First-principles data

r2SCAN+D3(BJ) run on fluorite CdF2(110) surface, 21.0-Å-thick slab finished: ionisation energy = 7.6 eV [lab value: CdF2 (Fm-3m): ionisation energy 11.7 eV (photoemission threshold, UPS)]
r²SCAN run on orthorhombic TaWAs2 (Pmm2) finished: cell parameter a = 3.379 Å, cell length b = 3.392 Å, c-axis length = 5.855 Å
LDA run on YAl2 (Fd-3m), Ge substituting for Al, 1 in 16 finished: mean density of states in a window of roughly ±0.4 eV centred on E_F = 0.469 states/eV per atom
AM05 run on orthorhombic Ti4SnGeO12 (C222) finished: hole effective mass (harmonic mean over directions) = 2.646 m₀
GGA-PBEsol run on tetragonal AlCu (P4/mmm), ε_biaxial = +1.5%, strain plane (001) finished: cell parameter a = 2.860 Å, c-axis length = 3.210 Å
GGA-PBEsol run on orthorhombic InAlN2(010) surface (Pna21), 16.6-Å-thick slab finished: EA = 4.3 eV
GGA-PBEsol run on Cs2TiPS (P2/m) finished: mean density of states in a window of roughly ±0.4 eV centred on E_F = 0.681 states/eV per atom, degree of spin polarisation around E_F = 48.41 %, largest local spin magnetic moment μ_spin = 1.359 Bohr magnetons
MACE-MPA-0 (machine-learned potential) run on tetragonal Pt2GeSi (P4mm), neutral Si-on-Ge antisite (Si_Ge), 32-atom host supercell, chemical potentials taken from the elemental phases finished: E_form = -0.6 eV
SevenNet-l3i5+D3(BJ) (machine-learned potential) run on monoclinic In3GaSe3S (Cm) finished: bulk modulus B = 30 GPa
HSEsol run on ZrTiO4 (P21/m), (010) surface, 7.7 Å film finished: calculated smallest direct gap = 5.373 eV [lab value: bulk ZrTiO4 (alloy, Pbcn): band gap 3.65 eV (diffuse reflectance at room temperature)]
GGA-PBEsol run on orthorhombic RuRhCoAl3(010) surface (Amm2), 8.3-Å-thick slab finished: surface energy = 2.5 J/m²
PBE+D3(BJ) run on Sr2AgAuBi2 (P-6m2), (11-20) surface, 7.4 Å film (remark: doubtful) finished: work function Φ = 3.9 eV